hexagonal Mg2Ni (space group P6222), (10-11) surface, no spin / r²SCAN / surface formation energy: 1.20 J m⁻²
NaBi2Te4 (space group R-3m, rhombohedral) / r²SCAN / ρ_calc: 6.65 g/cm3 / energy of cohesion: 2.49 eV/atom / electronic density of states at the Fermi level N(E_F): 0.656 per eV per atom
Ruddlesden-Popper cesium tetrachlorocadmate / r2SCAN+rVV10 / volume per atom: 33.0 Å^3/atom [expt.: volume 33.36 Å³/atom (diffraction)]
10-µm-thick 3C-C drift layer doped to 5 × 10¹⁶ cm⁻³ / Quantum ESPRESSO (PBE) / BV: 437 V / E_max at breakdown: 3.70 MV/cm / impact ionization (II) threshold for holes: 6.30 eV
DyCo2RuB2 (space group Cmmm, orthorhombic) / r²SCAN / ΔH_f: -0.46 eV/atom
α-BiB3O6 (space group C2) / G0W0 with spin-orbit coupling / calculated band gap E_g: 5.97 eV [expt.: band gap 4.55 eV (single crystal)]
MgPtIn (space group Pnma, orthorhombic) / r²SCAN / net magnetization: 0.00 μB per atom
Zr2RePd (space group Fm-3m), (211) surface / r2SCAN+rVV10 / work function φ: 3.74 eV
Rh2GaGe2 (space group P-3m1) / r²SCAN / volume per atom: 15.8 Å^3/atom
Mg2AlTaO6 (space group R3) / r2SCAN, of the electrons alone, at long wavelengths / refractive index (RI): 1.884 / birefringence: 0.090
Na2BaPbS4 (space group I-42m) / r2SCAN+rVV10 / net magnetization: 0.00 μB per atom
8e15 cm⁻³ doped AlGa3P4 of thickness 2.5 µm / VASP (mBJ) / BV: 125 V / electron drift velocity at the breakdown field: 0.623 10⁷ cm/s